DFT results

## tetragonal AlCo₆Nb in P4/mmm
LDA results
near-Fermi-level density of states (DOS, window half-width ≈ 0.2 eV): 1.288 states/eV per atom
spin polarisation of the electronic states near the Fermi level: -20.01 %
largest single-site spin moment (m_max): 0.570 μ_B

## C-type O₃Sc₂
PET-MAD-S 1.6 (machine-learned potential) results
average volume per atom: 11.9 A^3/atom
experiment: volume = 11.80 Å³/atom (diffraction)

## VFeC in P3m1
PBE results
near-Fermi-level density of states (DOS, window half-width ≈ 0.2 eV): 0.982 states/eV per atom
Fermi-surface average of vF: 2.242 10⁵ m/s
spin polarisation of the electronic states near the Fermi level: 9.84 %
largest single-site spin moment (m_max): 0.898 μ_B

## ordered GaSe₀.₅S₀.₅, two-dimensional (2D) nanosheet, -1% biaxial strain in its plane
PBE results
remark: doubtful
E_vac − E_VBM: 6.18 eV

## trigonal BrC₂Y₃ in P-3m1, -1.5% biaxial strain in the (0001) plane
PET-OMat-S (machine-learned potential) results
average volume per atom: 19.3 A^3/atom

## Ba2MnMoO6 in Fm-3m
PBE+U results
net magnetization: 0.49 μB per atom

## cubic ordered Mg₀.₅Zn₀.₅Sc₂O₄ in F-43m
MACE-MPA-0 (machine-learned potential) results
aggregate compressional wave velocity VP: 7.938 km s⁻¹
transverse wave speed cT in a polycrystalline solid: 4.272 km s⁻¹
elastic Debye temperature θD: 615.9 K

## Ta2W4CN5 in P3m1
r2SCAN results
mass per unit volume: 15.67 g/cc
mean nearest-neighbour (NN) spacing: 2.194 Å
lattice parameter a: 2.875 Å
c lattice constant: 17.46 Å
mean W-site bond distance (CN = 6): 2.197 Å